First-principles data

VNbMoMn intermetallic (space group P4₂/mmc, #131), at the lattice parameters of VWMoMn by r2SCAN meta-GGA (remark: doubtful) -> density of electronic states g(E) within roughly 0.2 eV on either side of the Fermi level 0.415 states/eV per atom, spin polarisation in the vicinity of the Fermi level -39.05 %, largest single-site spin moment (m_max) 1.978 Bohr magnetons
Nb₃HfO₈ (niobium hafnium oxide) (space group Pmmm, #47), -2% strain applied along the [100] axis by PET-OMAD-S (machine-learned potential) -> average volume per atom 12 Å3/atom
CH₃N₃O₂Se (space group P1̄, #2), under biaxial strain of -0.8% in the (010) plane by rVV10 -> conduction-band effective mass 2.77 m0
InTlF₆ (indium thallium fluoride) (space group R3̄, #148) by TASK -> conduction-band effective mass 0.66 m0
Pb₂FeBiO₆ (lead iron bismuth oxide) (space group Fm3̄m, #225) by GGA-PBEsol -> density of electronic states g(E) within roughly 0.2 eV on either side of the Fermi level 0.230 states/eV per atom, spin polarisation in the vicinity of the Fermi level -83.41 %, largest single-site spin moment (m_max) 2.382 Bohr magnetons
SrPb₄Te₂Se₃ (space group Cm, #8) by HSE06 hybrid DFT -> theoretical minimum direct energy gap 1.593 eV
MgAl2S4 (space group R-3m) by PET-OMat-S+D3(BJ) (machine-learned potential) -> modulus of rigidity (Hill average) 25.33 GPa, aggregate Young's modulus Y (VRH) 64.30 GPa, elastic stiffness c11 115.6 GPa, elastic stiffness c12 40.45 GPa, elastic stiffness c13 18.48 GPa, elastic stiffness c33 60.79 GPa
Li₄UO₅ (lithium uranium oxide) (space group I4/m, #87), under biaxial strain of +0.75% in the (001) plane by DD-r²SCANH -> theoretical bandgap 5.0 eV
FeCN2 (space group P-6m2) by GGA-PBEsol -> density of electronic states g(E) within roughly 0.4 eV on either side of the Fermi level 0.448 states/eV per atom, largest single-site spin moment (m_max) 3.140 Bohr magnetons
Ni₆HfGe₄ (nickel hafnium germanide) (space group P6̄m2, #187) by GGA-PBEsol -> compression modulus 186 GPa
Pd₃CoPtNi₅ intermetallic (space group Pm, #6), under biaxial strain of -1.5% in the (001) plane by BEEF-vdW -> density of electronic states g(E) within roughly 0.2 eV on either side of the Fermi level 1.341 states/eV per atom, spin polarisation in the vicinity of the Fermi level -68.75 %, largest single-site spin moment (m_max) 1.865 Bohr magnetons
IrNi₃ intermetallic (space group C2/m, #12) by SevenNet-0 (machine-learned potential) (remark: without LO-TO splitting) -> top zone-centre optical mode 266 cm-1
Ni₅Si (nickel silicide) (space group Cmmm, #65) by r2SCAN meta-GGA -> total magnetic moment per atom 0.3 Bohr magnetons per atom
CsMoBr₆ (cesium molybdenum bromide) (space group R3̄m, #166) by MS0 -> hole effective mass (harmonic mean over directions) 7.386 m0, largest single-site spin moment (m_max) 0.918 Bohr magnetons
Na₂SiMoN₄ (space group I4̄, #82), under biaxial strain of +3% in the (001) plane by PET-OMAD-S+D3(BJ) (machine-learned potential) -> strain-induced change in total energy 8.736 meV per atom, average in-plane stress (σxx + σyy)/2 (tensile > 0) 3.406 GPa
In₃Ga₄AlAs₈ (indium gallium aluminum arsenide) (space group Pm, #6), +2% biaxial strain parallel to (010), zero out-of-plane strain by CAM-B3LYP -> theoretical minimum direct energy gap 2.635 eV
Zr5Zn (space group P4/mmm) by GGA-PBEsol -> density of electronic states g(E) within roughly 0.2 eV on either side of the Fermi level 1.178 states/eV per atom, modulus of rigidity (Hill average) 32.87 GPa, aggregate Young's modulus Y (VRH) 88.86 GPa, elastic stiffness c11 143.8 GPa, elastic stiffness c12 57.95 GPa, elastic stiffness c13 93.25 GPa
NbPt3 (space group I4/mmm), +2.4% biaxial strain in the (001) plane by r2SCAN meta-GGA -> average volume per atom 16 Å3/atom [experiment: unstrained NbPt3 (P21/m): volume = 15.35 Å³/atom (diffraction)]
Hf₂MoAs₆ (hafnium molybdenum arsenide) (space group C222, #21) by GGA-PBEsol (remark: doubtful) -> density of electronic states g(E) within roughly 0.2 eV on either side of the Fermi level 0.529 states/eV per atom
Ga₅AlN₂Sb₄ (space group P3m1, #156) by PET-MAD-S 1.6 (machine-learned potential) -> average volume per atom 23 Å3/atom
C₇H₆ClNO₂ (space group P1̄, #2) by rVV10 (remark: doubtful) -> hole effective mass (harmonic mean over directions) 3.458 m0
Ca2ZnNSb (space group P21/m) by SevenNet-0 (machine-learned potential) -> frequency of the lowest Γ-point optical mode (negative values denote imaginary frequencies) 32.64 cm-1
Cu2CdGeS2Te2 (space group Fmm2) by PET-MAD-S 1.6+D3(BJ) (machine-learned potential) (remark: without LO-TO splitting) -> top zone-centre optical mode 312 cm-1
Si₂Te₃ (space group P3̄1m, #162), sheared by +2.25% between the [11̄00] and [112̄0] axes by rev-vdW-DF2 -> density of electronic states g(E) within roughly 0.2 eV on either side of the Fermi level 0.353 states/eV per atom, strain-induced change in total energy 1.130 meV per atom, shear stress σs 0.547 GPa
MoNi2Ag (space group P4/mmm) by WC (remark: doubtful: it includes the strain energy of another functional's geometry) -> heat of formation 0.1 eV atom⁻¹
Ni₂Cu₃ intermetallic (space group Immm, #71), +2% biaxial strain parallel to (100), zero out-of-plane strain by SCAN+rVV10 (remark: doubtful) -> spin polarisation in the vicinity of the Fermi level -58.64 %
CuFeCl₃I (space group P1, #1) by HSE06 hybrid DFT (remark: not the ground state) -> theoretical bandgap 1.8 eV
LaGd2SnO (space group P4/mmm) by PBEsol+U (remark: not the ground state) -> total magnetic moment per atom 3.1 Bohr magnetons per atom
Fe₂Te₃O₁₂ (space group P2₁/c, #14) by r2SCAN meta-GGA (remark: not the ground state) -> frequency of the lowest Γ-point optical mode (negative values denote imaginary frequencies) 35.94 cm-1
CaRh₂S₆ (calcium rhodium sulfide) (space group P3̄1m, #162) by GGA-PBEsol (remark: doubtful: the average over energy may be far from the value at the Fermi level itself, and can even change the other way) -> density of electronic states g(E) within roughly 0.2 eV on either side of the Fermi level 0.457 states/eV per atom
C₁₀H₁₀O₄Te₂ (space group P1̄, #2), at 1 GPa by GW (G0W0 from r²SCAN) -> theoretical minimum direct energy gap 4.904 eV
Ba4Au2BiP (space group Pmmm) by r2SCAN meta-GGA -> compression modulus 37 GPa